Simulation summary

r2SCAN+rVV10 run on ScRu2Sb in Fm-3m finished: magnetic moment = 0.0 μB/atom
r2SCAN run on NiGeTe in P21/c finished: calculated density = 7.52 g/cm3, cohesive energy (E_coh) = 3.77 eV atom⁻¹, DOS at the Fermi level = 0.232 per eV per atom
r2SCAN+rVV10 run on (11-22)-oriented ThAuSi surface in P-6m2 finished: work function Φ = 3.6 eV
r2SCAN run on ordered Ga0.5Al1.5O3 in R3 finished: modulus of rigidity = 146 GPa, Young's modulus of elasticity = 367 GPa
r2SCAN+rVV10 run on hexagonal antiperovskite Ba3BiN finished: magnetic moment = 0.0 μB/atom
r2SCAN run on baddeleyite-type TaON finished: calculated E_gap = 2.4 eV [expt.: band gap = 2.4 eV (powder, metal-loaded photocatalyst)]
r2SCAN run on CaPd5 in Cmmm, H at an interstitial site finished: binding energy of a single interstitial H atom = 0.44 eV, volume change on inserting one H atom = 3.8 Å³, M_tot(host cell + one H atom) − M_tot(host cell) = 0.00 μ_B
r2SCAN run on CaPb2TeO6 in P21/c finished: heat of formation = -1.7 eV atom⁻¹
r2SCAN run on W12ZnC11 in P-6m2 finished: heat of formation = -0.1 eV atom⁻¹
PBE run on D023-ZrGa3 finished: volume per atom = 17 A^3/atom
LDA against the same structure run on TiNiGe in Pnma, compare: structure finished: LDA energy relative to the lower-energy structure reported for its trial = 9 meV/atom
r2SCAN run on La2BiO2 in I4/mmm finished: volume per atom = 24 A^3/atom
optB86b-vdW run on ZrI in R-3m finished: magnetic moment = 0.0 μB/atom
r2SCAN run on ordered Cs0.5K0.5MgF3 in Fm-3m finished: calculated density = 4.05 g/cm3, decomposition energy (negative if stable) = 46 meV/atom, cohesive energy (E_coh) = 4.51 eV atom⁻¹
r2SCAN run on Na3WO4Cl in P4/nmm finished: calculated E_gap = 5.3 eV
HSE06 run on ordered BaZr0.5Ti0.5O3 in Fm-3m finished: calculated E_gap = 3.9 eV [expt.: BaZr0.5Ti0.5O3 (alloy, Pm-3m): band gap = 3.3 eV (diffuse reflectance)]
r2SCAN run on BaBiO2Cl in Cmcm finished: high-frequency dielectric constant ε∞ (r2SCAN) = 3.94
r2SCAN run on ordered W0.5Mo0.5C in P-6m2 finished: heat of formation = -0.2 eV atom⁻¹
PBEsol run on CeTh2O6 in P-3m1 finished: heat of formation = -3.8 eV atom⁻¹
PBE run on Cs2Cu9Te2Se5 in I4mm finished: heat of formation = -0.3 eV atom⁻¹
Our DFT code (PBEsol) run on Si: the Si(001) surface with 1 F, 1 Si and 1 H added, structure 4b74e0 finished: energy difference ΔE with respect to the starting configuration = -0.74 eV
PBEsol run on MgRhSn in Pnma finished: volume per atom = 20 A^3/atom
r2SCAN+rVV10 run on CeC in Fm-3m finished: magnetic moment = 0.0 μB/atom
r2SCAN+rVV10 run on trigonal LaF3 finished: calculated density = 6.02 g/cm3, decomposition energy (negative if stable) = -906 meV/atom, cohesive energy (E_coh) = 6.28 eV atom⁻¹ [expt.: density = 5.936 g/cm³, cohesive energy = 6.13 eV per atom (heats of formation)]
r2SCAN run on Pt13Cu2Zn5 in P4/mmm finished: magnetic moment = 0.0 μB/atom
r2SCAN run on BaGa2H2 in P-3m1 finished: magnetic moment = 0.0 μB/atom
r2SCAN+rVV10 run on TaReO6 in P-1, nonmagnetic calculation finished: volume per atom = 13 A^3/atom
VASP (PBEsol) run on zinc-doped GaAs with a dopant concentration of 10^18.3 cm⁻³, annealed at 625 °C after growth at 800 °C, an anion share of 0.9 and a hydrogen partial pressure of 10^−1.5 bar finished: log₁₀(p/cm⁻³) = 18.30, acceptor ionisation energy = 0.0212 eV, supersaturation expressed as a chemical potential difference = -1.04 eV
PBEsol run on Na4BaO3 in R-3, compare: mixture finished: GGA-PBEsol atomic volume = 15.82 A^3/atom, PBEsol formation enthalpy ΔHf at 0 K = -1.511 eV atom⁻¹
PBEsol run on Hf2Ti5Al13 in Pmmm, compare: mixture finished: GGA-PBEsol atomic volume = 16.11 A^3/atom, PBEsol formation enthalpy ΔHf at 0 K = -0.422 eV atom⁻¹
r2SCAN+rVV10 run on (110)-oriented alpha-LiMgP surface finished: ionisation energy = 4.8 eV
DD-RSH-CAM with spin-orbit coupling run on Ca2TeI2 in R-3m finished: calculated energy by which the lowest direct gap exceeds the band gap with the DD-RSH-CAM functional = 0.97 eV